DFT results

Crystal	Symmetry	System	Theory	Remark	Result	expt.
Heusler TiCu2In	Fm-3m	-	PBEsol	-	resistivity ρ at 300 K 18.8 μΩ-cm	-
Nb2Ag4TlKS8	Pm	-	HSE06	-	formation energy per atom -0.74 eV/atom	-
Zn2CaSeO6	R3	-	PBEsol	-	volume per atom 11.0 A^3/atom	-
PbSi6C7	I-4m2	-	PET-OMAD-S (machine-learned potential)	-	C44 192.8 GPa; Hill-averaged Poisson ratio 0.190; polycrystalline longitudinal sound velocity 9.033 km s⁻¹; transverse wave speed cT in a polycrystalline solid 5.589 km s⁻¹; Debye temperature (elastic) 818.4 K	-
InCu2Ca	P4/mmm	-	GAM	-	density of electronic states g(E) within roughly 0.2 eV on either side of the Fermi level 0.419 states/eV per atom; average Fermi velocity 7.610 10⁵ m/s; polycrystalline shear modulus in the Voigt-Reuss-Hill approximation 29.09 GPa; Young's modulus (Voigt–Reuss–Hill average) 72.87 GPa; C11 94.44 GPa; C12 18.03 GPa	-
AuAgIn4	P4/mmm	-	HSE06	-	volume per atom 24.2 A^3/atom	-
In5NP3As	Imm2	-3% uniaxial strain along [100]	r2SCAN	-	volume per atom 23.6 A^3/atom	-
ordered ZnGePSb0.5As0.5	P1	+2.4% biaxial strain in the (001) plane	PBEsol	-	elastic strain energy 8.129 meV/atom; mean in-plane stress (negative in compression) 2.365 GPa	-
PbSiGe2	C2/m	+3% uniaxial strain along [010], other dimensions held	r2SCAN	-	calculated VBM–CBM gap 0.00 eV	-
InHf2N	P63/mmc	+1% biaxial strain in the (11-20) plane	optB88-vdW	-	density of electronic states g(E) within roughly 0.2 eV on either side of the Fermi level 0.366 states/eV per atom	-
δ-AuSn	P63/mmc	+0.5% uniaxial strain along [0001]	HSE06	-	min. optical phonon freq. at Γ (imag. as negative) 52.58 cm⁻¹	-
B3NP2	Imm2	+3% uniaxial strain along [010]	PBEsol	-	elastic strain energy 11.97 meV/atom; uniaxial stress (tension positive) 13.22 GPa	-
Al3CuP2Se2	P-4m2	-	LDA	-	formation energy per atom -0.61 eV/atom	-
Mg2CdZnSe4	Cm	+0.8% biaxial strain in the (001) plane	MACE-MPA-0 (machine-learned potential)	-	elastic strain energy 0.709 meV/atom; mean in-plane stress (negative in compression) 0.522 GPa	-
gallium mononitride	-	+6.75% shear strain between [1-100] and [11-20]	HSE06	-	calculated VBM–CBM gap 2.97 eV	unstrained GaN (wurtzite, P63mc): band gap = 3.39 eV (298 K)
HfCu2Rb2S4	C222	-	HISS+SOC	-	calculated VBM–CBM gap 3.70 eV	-
ordered AlP0.5As0.5	I-42d	-	r2SCAN	-	formation energy per atom -0.69 eV/atom	-
cubic boron nitride	-	+1.5% shear strain between [110] and [001]	HSE06	-	calculated lowest direct band-gap energy E_dir 10.38 eV; elastic strain energy 1.965 meV/atom; shearing stress 7.217 GPa	BN (hexagonal (h-BN), P63/mmc): smallest direct gap = 6.45 eV (film, doped, 300 K, photocurrent excitation spectroscopy)
ordered Cs0.25Na0.25K0.5I	P2/m	-	HISS	-	min. optical phonon freq. at Γ (imag. as negative) 21.71 cm⁻¹	-
Mg2AgBO4	I-42m	-	PBEsol	-	volume per atom 10.5 A^3/atom	-
SnGeSi	P-3m1	-	HSE06	doubtful	calculated lowest direct band-gap energy E_dir 0.209 eV	-
TlCdCsF4	I4mm	-	HSE06	without LO-TO splitting	highest optical phonon frequency at Γ 373 cm⁻¹	-
B2AsP	Cm	-	HSE06	-	calculated density 4.222 g cm⁻³; average distance from each atom to its closest neighbor 1.983 angstrom; a 12.22 angstrom; lattice parameter b 3.269 angstrom; cell length c 5.665 angstrom; cell angle beta (conventional cell) 117.6 °	-
FeNi4	I4/m	-	TM	-	magnetic moment per atom 1.07 μB/atom	Fe0.2Ni0.8 (alloy, Fm-3m): saturation moment per atom = 1.06 μB (magnetization below 5 K)
wolframite-type nickel tungsten oxide	-	-1% biaxial strain in the (001) plane	r2SCAN	not the ground state	magnetic moment per atom 0.33 μB/atom	-
SnGeSi4	P3m1	+1.6% uniaxial strain along [0001]	PBEsol+SOC	-	calculated VBM–CBM gap 0.00 eV	-
Ga2Sb	P63/mmc	+1.2% uniaxial strain along [0001]	optB86b-vdW	-	volume per atom 22.3 A^3/atom	-
Ta2HfN	P4/nmm	-	r2SCAN	-	volume per atom 15.1 A^3/atom	-
CrNb3C4	Pm-3m	+2% biaxial strain in the (001) plane	PBEsol	-	volume per atom 10.9 A^3/atom	-
Cu5Pd3	Cmmm	+0.8% uniaxial strain along [001]	r2SCAN	without LO-TO splitting	highest optical phonon frequency at Γ 242 cm⁻¹	-
ordered Mg0.5Hg0.5S	P-4m2	-2% uniaxial strain along [100]	HSE06	-	calculated lowest direct band-gap energy E_dir 1.933 eV	-
ZrWMo2Si8	P4/mmm	-	HSE06	-	calculated VBM–CBM gap 0.00 eV	-